| Crystal | Space group | Case | Theory | Remark | Result | measured |
|---|---|---|---|---|---|---|
| ordered In$_{0.2}$Ga$_{0.6}$Al$_{0.2}$Sb$_{0.2}$As$_{0.8}$ | Cm, No. 8 | - | DFT (r2SCAN) | - | formation energy per atom -0.40 eV per atom | - |
| 4H-Ge | - | P = 3 GPa | DFT (PBE) | - | (V − V$_{0}$)/V$_{0}$ -4.344 % | - |
| monoclinic KO$_{3}$Cl | P2$_{1}$/m, No. 11 | sheared by +1.5% between the [100] and [010] axes | DFT (PBEsol) | without LO-TO splitting | highest optical phonon frequency at Γ 936 1/cm | unstrained KO3Cl (P21/m): highest zone-centre phonon = 982 cm⁻¹ (Raman) |
| SiPb | I$\bar{4}$m2, No. 119 | - | DFT (r2SCAN) | - | electronic density of states near the Fermi level (within about 0.2 eV) 0.449 states/eV per atom; mean Fermi velocity ⟨v$_{F}$⟩ 12.28 10⁵ m/s | - |
| NbWCo$_{4}$ | F$\bar{4}$3m, No. 216 | - | DFT (PBE) | - | magnetic moment per atom 0.12 μ_B/atom | - |
| Li$_{2}$IrWO$_{6}$ | R$\bar{3}$, No. 148 | - | DFT (PBE) | - | D$_{calc}$ 7.783 g/cc; mean nearest-neighbour distance 1.951 Å; a 5.157 Å; cell length c 13.50 Å; average distance from the W site to its 6 nearest neighbors 1.936 Å | - |
| MgGeO$_{3}$ ilmenite | - | uniaxial ε_[11$\bar{2}$0] = +1.5%, ε$_{⊥}$ = 0 | HSE06@PBE | - | calculated band-gap energy 5.85 eV | unstrained MgGeO3 (Pbca): optical gap = 5.68 eV (polycrystal, 295 K, diffuse reflectance) |
| WGeSi | I4mm, No. 107 | biaxially strained by +2% in the (001) plane, cell otherwise fixed | DFT (PBE) | - | electronic density of states near the Fermi level (within about 0.2 eV) 0.174 states/eV per atom; mean Fermi velocity ⟨v$_{F}$⟩ 4.529 10⁵ m/s; strain energy E$_{s}$ 16.51 meV atom⁻¹; mean biaxial stress (tension positive) 8.765 GPa | - |
| w-BN | - | ε$_{biax}$ = +1% in the (10$\bar{1}$0) plane | DFT (PBEsol) | - | calculated smallest valence-to-conduction band gap at the same k-point 8.107 eV | BN (hexagonal (layered), P63/mmc): smallest direct gap = 6.42 eV (film, 300 K, photocurrent excitation spectroscopy) |
| MoReS$_{2}$Se$_{2}$ | P3m1, No. 156 | - | PBE+D3(BJ) | - | electronic density of states near the Fermi level (within about 0.2 eV) 0.472 states/eV per atom | - |
| Mn2FePt9 | P4/mmm | - | DFT (PBE) | - | magnetic moment per atom 1.10 μ_B/atom | - |
| InB$_{3}$N$_{4}$ | P3m1, No. 156 | - | DFT (PBEsol) | - | atomic volume 7.9 A^3/atom | - |
| Ge$_{5}$Si | P3m1, No. 156 | - | MACE-MPA-0 (machine-learned potential) | - | formation energy per atom 0.01 eV per atom | - |
| YAlO$_{3}$ | R$\bar{3}$c, No. 167 | - | HSE06@PBE | - | calculated band-gap energy 7.04 eV | - |
| RuTaO$_{4}$ | P2$_{1}$/c, No. 14 | - | SevenNet-0 (machine-learned potential) | - | Hill shear modulus 78.96 GPa; Young's modulus (Voigt–Reuss–Hill average) 213.7 GPa; isotropic Poisson ratio (VRH) 0.353; longitudinal wave speed c$_{L}$ in a polycrystal 6.181 km/s; polycrystalline transverse sound velocity 2.945 km/s; Θ$_{D}$ (elastic) 450.1 K | - |
| GeO$_{2}$ | P6$_{4}$22, No. 181 | lattice parameters set to TiO$_{2}$ values | MACE-MPA-0 (machine-learned potential) | without LO-TO splitting | highest optical phonon frequency at Γ 789 1/cm | unstrained GeO2 (rutile, P42/mnm): highest zone-centre phonon = 870 cm⁻¹ (single crystal, B2g, Raman) |